DFT results

ZnWO4 (space group P2/c) (+2% uniaxial strain along [010]) was studied in r2SCAN meta-GGA, where its cell volume per atom equals 11 Å³/atom. When unstrained ZnWO4 (P2/c) is measured, the volume is 11.03 Å³/atom (diffraction).
HIrS₂ (space group #160) was studied in DFT (PBEsol), where its cell volume per atom equals 16 Å³/atom.
Hf₃VN₄ (space group #187) was studied in MACE-MPA-0 (machine-learned potential), where its cell volume per atom equals 11 Å³/atom.
Within DFT (PBEsol), ScBa₂TaO₆ (space group #38) is found to have a cell volume per atom of 14 Å³/atom.
Within BEEF-vdW, PbCdSn₂Te₄ (space group #10) (-0.8% strain applied along the [001] axis) is found to have a cell volume per atom of 34 Å³/atom.
Y3PTe2 (space group P-3m1) was studied in vdW-DF3-opt2, where its cell volume per atom equals 26 Å³/atom.
Within MACE-MPA-0 (machine-learned potential), Cs₂Cd₂SnTe₄ (space group #12) (-2% strain applied along the [100] axis) is found to have a cell volume per atom of 40 Å³/atom.
Within WC, wurtzite gallium phosphide (space group #186) is found to have a cell volume per atom of 21 Å³/atom. In the lab, GaP (F-43m) shows a volume of 20.24 Å³/atom (diffraction).
Within HSE06 hybrid DFT, Pt₂NiZn (space group #65) is found to have a cell volume per atom of 14 Å³/atom.
InGaAsP (space group #9) was studied in PET-OMAD-S (machine-learned potential), where its cell volume per atom equals 24 Å³/atom.
rubidium chloride (RbCl) (space group #160) was studied in BLYP, where its cell volume per atom equals 40 Å³/atom. Measurements on RbCl (Fm-3m) find a volume of 35.60 Å³/atom (diffraction).
Within SevenNet-0+D3(BJ) (machine-learned potential), calcium stannate (CaSnO₃) (space group #161) is found to have a cell volume per atom of 13 Å³/atom. Experiment gives CaSnO3 (Pm-3m) a volume of 10.97 Å³/atom (diffraction).